Simulation summary

Task: estimate the HSE06 result for Na19Sm13Bi8O40 (P1) (remark: 4f levels left out).
Answer: calculated band-gap energy 1.49 eV

Task: estimate the r²SCAN result for the (112) surface of InHg6NaSi4O4F24 (#5) (remark: perhaps lowered by a distortion).
Answer: E_surf 0.36 J/m²

Task: estimate the r²SCAN result for the (01-16) surface of CaMg8TcC10N20 (#164).
Answer: work function φ 3.96 eV

Task: estimate the r²SCAN result for the (01-14) surface of ZnGaAlAs2Se (P3m1).
Answer: E_surf 0.67 J/m²

Task: estimate the r2SCAN+rVV10 result for IrO(NO3)2 (P1).
Answer: magnetic moment per atom 0.05 μB/atom

Q: What does r2SCAN+rVV10 give for AuSb4P5 (P-1)?
A: The calculated band-gap energy is 0.00 eV.

Task: estimate the r2SCAN+U result for TcFe2O5 (#15).
Answer: atomic volume 10.7 Å^3/atom

In the lab, SrCO3 (strontianite, Pnma) shows a density of 3.7 g/cm³ (298 K).
Q: What does r²SCAN give for strontium carbonate (#63)?
A: The calculated density is 2.86 g/cm^3, the ΔE vs. competing phases is 138 meV atom⁻¹ and the cohesive energy Ec is 5.91 eV per atom.

Task: estimate the r2SCAN+U+rVV10 result for Mn7OF18 (#2).
Answer: calculated density 2.42 g/cm^3 and ΔE vs. competing phases 187 meV atom⁻¹

Q: What does r²SCAN give for zinc-blende manganese selenide (#216)?
A: The compression modulus is 52 GPa.

Q: What does r²SCAN give for ScSi3N5 (#62)?
A: The calculated density is 3.16 g/cm^3, the ΔE vs. competing phases is 86 meV atom⁻¹ and the cohesive energy Ec is 6.06 eV per atom.

Experiment gives LuRhO3 (Pnma) a band gap of 2.2 eV (perovskite, approximate value).
Task: estimate the HSE06 result for LuRhO3 (Pnma).
Answer: calculated band-gap energy 2.76 eV

Task: estimate the r2SCAN+rVV10 result for the (102) surface of GaZn2LiSe4 (#121).
Answer: ionisation energy 5.99 eV

Q: What does r2SCAN+rVV10 give for YBiCoS5 (P1)?
A: The E_form is -1.04 eV per atom.

Task: estimate the the RPA on a reaction (on r2SCAN's orbitals, with some energies from r2SCAN+U) result for iron(III) tantalate (#109) (remark: from its rivals).
Answer: V_avg (RPA, vs. Li, lower cutoff 1.5 V) 2.27 V

Task: estimate the r²SCAN result for the (111) surface of Co2KTe2 (#63).
Answer: E_surf 0.21 J/m²

Q: What does r2SCAN+rVV10 give for SnGeO4 (I41/amd)?
A: The calculated density is 6.24 g/cm^3, the ΔE vs. competing phases is 160 meV atom⁻¹ and the cohesive energy Ec is 4.92 eV per atom.

Task: estimate the r²SCAN result for Mn2Cu (I4/mmm).
Answer: maximum on-site magnetic moment 3.72 μB, magnetisation μ0M 0.00 T, modulus of the electron spin polarization P(EF) 0.00 % and energetic preference for ferromagnetism over the lowest-lying alternative ordering -329.3 meV per magnetic atom

Measurements on CrMgF6 (R-3) find a volume of 12.29 Å³/atom (diffraction).
Q: What does r2SCAN+U give for CrMgF6 (#148)?
A: The atomic volume is 12.0 Å^3/atom.

Task: estimate the r2SCAN+rVV10 result for GaInMn3As4 (#65).
Answer: maximum on-site magnetic moment 3.45 μB, magnetisation μ0M 0.21 T, modulus of the electron spin polarization P(EF) 2 % and energetic preference for ferromagnetism over the lowest-lying alternative ordering -17 meV per magnetic atom

Task: estimate the r²SCAN result for Sc3MoN5 (P-1).
Answer: E_form -1.53 eV per atom

Task: estimate the r2SCAN+rVV10 result for Te4SO4 (#2) (no spin).
Answer: calculated density 5.20 g/cm^3, cohesive energy Ec 3.43 eV per atom and Fermi-level density of states 0.118 per eV per atom

Task: estimate the HSE06 result for Pb2ScOsO6 (R3).
Answer: calculated direct band gap 2.46 eV, calculated density 6.55 g/cm^3 and ΔE vs. competing phases -12 meV atom⁻¹

Task: estimate the r2SCAN+U result for MnLaBaF7 (#107).
Answer: maximum on-site magnetic moment 4.53 μB, magnetisation μ0M 0.00 T and energetic preference for ferromagnetism over the lowest-lying alternative ordering -2 meV per magnetic atom

Q: What does r²SCAN give for RuFeLu2C2 (#47)?
A: The magnetic moment per atom is 0.00 μB/atom.

Q: What does r²SCAN give for the (101) surface of TlNi2Te2 (I4/mmm)?
A: The work function φ is 4.22 eV.

Q: What does r2SCAN+rVV10 give for CeScCdH7 (P4/nmm)?
A: The atomic volume is 9.3 Å^3/atom.

Task: estimate the r²SCAN result for Ga2Fe9Mg (#164).
Answer: modulus of rigidity (G) 44 GPa and modulus of elasticity 121 GPa

Q: What does r²SCAN give for Fe2MgY (#129)?
A: The calculated density is 4.77 g/cm^3, the ΔE vs. competing phases is 83 meV atom⁻¹, the cohesive energy Ec is 3.76 eV per atom and the Fermi-level density of states is 0.56 per eV per atom.

As measured, GaCl3 (C2/m) has a formation enthalpy of -525 kJ/mol (298 K, thermochemical tables).
Q: What does r²SCAN give for gallium trichloride (#167)?
A: The E_form is -1.16 eV per atom.

Task: estimate the r2SCAN+U result for VP2O7 (#4).
Answer: modulus of rigidity (G) 42 GPa and modulus of elasticity 105 GPa

In experiments on ZrO2 (P42/nmc), the volume is 11.13 Å³/atom (diffraction).
Q: What does r²SCAN give for zirconia (#137)?
A: The atomic volume is 11.3 Å^3/atom.